Calculated properties

compound	space group	system	theory	remark	calculated bandgap [eV]	observed
MgHg<sub>3</sub>Se<sub>2</sub>Te<sub>2</sub>	Cmm2, no. 35	-	GAM	-	0.00	-
Fe<sub>5</sub>S<sub>4</sub>	I4/m, no. 87	-	SOGGA	-	0.00	-
InGa<sub>3</sub>BSb<sub>5</sub>	R3m, no. 160	-	HSE06	-	0.00	-
La2GeMoO8	I-4	+2.4% biaxial strain in the (001) plane, other dimensions held	HSE06	-	3.84	-
PbSTe	P6<sub>3</sub>mc, no. 186	on the lattice of SnSTe	HSEsol	-	0.00	-
AgIrS<sub>2</sub>	R-3m, no. 166	-	r2SCAN0	-	2.66	-
CsKTl<sub>2</sub>Pb<sub>2</sub>	P4mm, no. 99	-	HSE06	-	0.00	-
B<sub>4</sub>P<sub>3</sub>Sb	Amm2, no. 38	+0.75% uniaxial strain along [001]	TASK	-	0.57	-
Sn<sub>2</sub>CrMoS<sub>8</sub>	P3m1, no. 156	-	HSE06	not the ground state	0.00	-
WHfSi<sub>2</sub>	Imm2, no. 44	-	HISS	-	0.00	-
Ti<sub>2</sub>ZnGa	P4/mmm, no. 123	-	HSE06	-	0.00	-
TaTi<sub>2</sub>W<sub>3</sub>C<sub>3</sub>	P3m1, no. 156	-	MGGAC	-	0.00	-
Al<sub>5</sub>PAsSb<sub>3</sub>	Imm2, no. 44	at 1 GPa	HISS+SOC	-	1.53	-
pyrite-type magnesium difluoride	-	-	HSE06	-	9.35	MgF2 (P42/mnm): band gap 12.4 eV (reflectance)
Zn3Ag	Cmmm	on the lattice of Cd3Ag	HSE06	-	0.00	unstrained Ag0.25Zn0.75 (alloy, P63/mmc): band gap 0 eV (a metal, no gap)
B-divanadium pentoxide	C2/c, no. 15	-	HSE06	-	2.78	V2O5 (orthorhombic layered (Pmmn)): optical gap 2.3 eV (single crystal, 300 K, transmission EELS)